{"formula": "ZrCe₃O₈", "sg": "#12", "case": "under 20 GPa pressure", "xc": "DFT-PBEsol", "longest distance from Zr to its first shell of neighbours [Å]": 2.199, "change in volume [%]": -7.835}
{"formula": "Al₂LuLaO₆", "sg": "#121", "xc": "DFT-PBE", "lowest optical phonon at the zone centre (negative if imaginary) [cm⁻¹]": -152.3}
{"formula": "β-InI₃", "case": "+3% biaxial strain in (001), no Poisson relaxation", "xc": "HSE06@PBE", "computed smallest direct gap [eV]": 3.129}
{"formula": "In2Al2N3P", "sg": "Pmm2", "xc": "DFT (LDA)", "density of states within about 0.2 eV of the Fermi level [states/eV per atom]": 0.082}
{"formula": "L11 AgPt", "xc": "DFT-PBE", "volume [Å³ per atom]": 16.4}
{"formula": "SnMgN₂", "sg": "#156", "xc": "DFT-HSE06", "computed band gap [eV]": 0.76, "experimental value": "SnMgN2 (alloy, Fm-3m): band gap = 2.3 eV"}
{"formula": "SnGe₂SiO₈", "sg": "#71", "xc": "DFT-PBEsol", "lattice constant a [Å]": 5.850, "lattice constant b [Å]": 6.257, "lattice constant c [Å]": 6.387, "density [g/cm³]": 5.967, "mean distance to the nearest neighbour [Å]": 1.851, "shortest distance from Si to its first shell of neighbours [Å]": 1.772}
{"formula": "NiReGe", "sg": "#216", "xc": "DFT-PBEsol", "net magnetic moment [μB per atom]": 0.32}
{"formula": "Al₅BN₃P₃", "sg": "#8", "case": "under 6 GPa pressure", "xc": "DFT-PBEsol", "lattice constant a [Å]": 12.33, "lattice constant b [Å]": 3.292, "lattice constant c [Å]": 8.134, "density [g/cm³]": 2.947, "mean distance to the nearest neighbour [Å]": 1.924, "shortest distance from Al to its first shell of neighbours [Å]": 1.826}
{"formula": "CuAu-ordered Ga₂AsP", "xc": "PBE+D3(BJ)", "mean electron effective mass [electron masses]": 0.06}
{"formula": "Fe₂BaPAs", "sg": "#107", "case": "(110) biaxial strain, ε = +1.5%", "xc": "DFT-PBEsol", "density of states within about 0.2 eV of the Fermi level [states/eV per atom]": 0.579, "energy relative to the unstrained cell [meV/atom]": 4.547, "mean in-plane stress, positive in tension [GPa]": 2.666}
{"formula": "WHfO₄", "sg": "#7", "case": "(100) biaxial strain, ε = -2.25%", "xc": "DFT-PBE", "density of states within about 0.4 eV of the Fermi level [states/eV per atom]": 0.392, "energy relative to the unstrained cell [meV/atom]": 12.42, "mean in-plane stress, positive in tension [GPa]": -6.745}
{"formula": "GeBi4Te7", "sg": "P-3m1", "xc": "DFT-HSE06", "computed band gap [eV]": 0.74, "experimental value": "band gap = 0.21 eV (electrical resistivity)"}
{"formula": "AlInSb₂", "sg": "#156", "case": "cell parameters taken from InGaSb₂", "xc": "PBE+D3(BJ)", "computed smallest direct gap [eV]": 0.333}
{"formula": "SiGe", "sg": "#156", "case": "-0.75% [0001] uniaxial strain", "xc": "GFN1-xTB (tight binding)", "energy relative to the unstrained cell [meV/atom]": 0.544, "uniaxial stress, positive in tension [GPa]": -1.020}
{"formula": "TeSnO4", "sg": "Cmmm", "xc": "r2SCAN+rVV10", "mean electron effective mass [electron masses]": 0.43}
{"formula": "RuSc₂LaO₆", "sg": "#146", "xc": "DFT-PBE", "largest spin moment on one atom [μB]": 0.779}
{"formula": "NaLiCrO4", "sg": "Cmcm", "xc": "DFT-PBEsol", "hole mass (harmonic mean over directions) [m_e]": 2.893}
{"formula": "Sc₂Ge₂Se₂S₃", "sg": "#156", "xc": "rVV10", "lattice constant a [Å]": 3.875, "lattice constant c [Å]": 15.62, "density [g/cm³]": 4.001, "mean distance to the nearest neighbour [Å]": 2.678, "shortest distance from Ge to its first shell of neighbours [Å]": 2.740, "longest distance from Ge to its first shell of neighbours [Å]": 2.835}
{"formula": "Nb2WMoS8", "sg": "P3m1", "case": "+1% biaxial strain in the (0001) plane", "xc": "GFN1-xTB (tight binding)", "remark": "doubtful: it relaxed to a cell whose proportions differ from the given one's by over 8%", "computed band gap [eV]": 0.00}
{"formula": "V2S5", "sg": "Cmmm", "xc": "MACE-MPA-0 (machine-learned potential)", "volume [Å³ per atom]": 21.5}
{"formula": "Al₄PSb₃", "sg": "#25", "xc": "SCAN", "computed smallest direct gap [eV]": 0.929}
{"formula": "MgCdTe2", "sg": "P3m1", "case": "-0.75% biaxial strain in the (0001) plane", "xc": "HSE06@PBE", "computed smallest direct gap [eV]": 2.131}
{"formula": "rhombohedral RbGeI₃", "case": "(101̄0) biaxial strain, ε = +3%", "xc": "vdW-DF-cx", "remark": "doubtful: the k-mesh, or the interpolation on it, may be too coarse", "hole mass (harmonic mean over directions) [m_e]": 0.113, "energy relative to the unstrained cell [meV/atom]": 5.860}
{"formula": "Ba2YPaO6", "sg": "Fm-3m", "xc": "DFT-PBEsol", "computed band gap [eV]": 3.58}
{"formula": "Re₃Mo", "sg": "#25", "xc": "DFT (LDA)", "density of states within about 0.2 eV of the Fermi level [states/eV per atom]": 1.045, "mean Fermi velocity [10⁵ m/s]": 4.106}
{"formula": "PtTiHfSe₆", "sg": "#156", "case": "(0001) biaxial strain, ε = +4.5%", "xc": "PBE+D3(BJ)", "remark": "doubtful", "density of states within about 0.2 eV of the Fermi level [states/eV per atom]": 0.281}
{"formula": "In4P3As", "sg": "Pmm2", "xc": "DFT-r2SCAN", "mean electron effective mass [electron masses]": 0.06}
{"formula": "TiHf₂S₆", "case": "two-dimensional crystal", "xc": "rev-vdW-DF2", "computed band gap [eV]": 0.54}
{"formula": "NbZrHfN₃", "sg": "#11", "xc": "DFT-PBE", "volume [Å³ per atom]": 11.5}
{"formula": "ReMn5Pt2", "sg": "P4/mmm", "case": "-3% biaxial strain in the (001) plane", "xc": "DFT-PBE", "density of states within about 0.2 eV of the Fermi level [states/eV per atom]": 0.713, "spin polarisation near the Fermi level [%]": -7.50, "largest spin moment on one atom [μB]": 2.978, "energy relative to the unstrained cell [meV/atom]": 31.54, "mean in-plane stress, positive in tension [GPa]": -13.75}
{"formula": "Fe₃Cr₃Ge₂", "sg": "#187", "xc": "MACE-MPA-0 (machine-learned potential)", "bulk modulus [GPa]": 147}